Zr2VCN2 in Cm, no. 8 / r²SCAN / density of electronic states g(E) within roughly 0.2 eV on either side of the Fermi level: 0.727 states/eV per atom / directionally averaged bare plasma frequency: 2.510 eV / orientation-averaged ρλ product: 16.04 10⁻¹⁶ Ω m²
CdPtAl5 in P4/mmm, no. 123 / LDA / formation enthalpy: -0.3 eV/atom
CuSbTe in Pmn2_1, no. 31 / r²SCAN / density of electronic states g(E) within roughly 0.2 eV on either side of the Fermi level: 0.363 states/eV per atom / directionally averaged bare plasma frequency: 4.045 eV / orientation-averaged ρλ product: 20.30 10⁻¹⁶ Ω m²
Sc4SiGeS2 in I-4m2, no. 119 / HSE06 / mean atomic volume: 19 Å³/atom
Sn4Se3S3 in P2/m / LDA (remark: doubtful: it includes the strain energy of another functional's geometry) / formation enthalpy: -0.4 eV/atom
Zn4STe3 in Amm2, no. 38 / r²SCAN / formation enthalpy: -0.6 eV/atom
TlScF6 in R-3, +3.6% uniaxial strain along [0001] / PBEsol (remark: doubtful: two programs disagree under PBEsol) / mean atomic volume: 16 Å³/atom
SrGa2Ge2O8 in P-3, no. 147 / r²SCAN / mean atomic volume: 15 Å³/atom; vs expt.: SrGa2Ge2O8 (P21/c): volume 14.67 Å³/atom (diffraction)
CoPSe in P213, on the lattice of RhPSe / HSE06 / wavenumber of the lowest-lying optical phonon at the Brillouin zone centre (negative if imaginary): 150.8 cm^-1
WTaTiC3 in P-6, no. 174 / PET-OMat-S (machine-learned potential) / Voigt–Reuss–Hill shear modulus: 138.9 GPa / modulus of elasticity (Hill average): 356.9 GPa / C11: 469.1 GPa / C12: 170.1 GPa / C13: 140.3 GPa / C33: 674.3 GPa
hexagonal perovskite barium nickel trioxide, -2% [0001] uniaxial strain / PBEsol / wavenumber of the lowest-lying optical phonon at the Brillouin zone centre (negative if imaginary): 33.71 cm^-1
Ti2TaW3 in P3m1, no. 156 / TASK / density of electronic states g(E) within roughly 0.2 eV on either side of the Fermi level: 0.860 states/eV per atom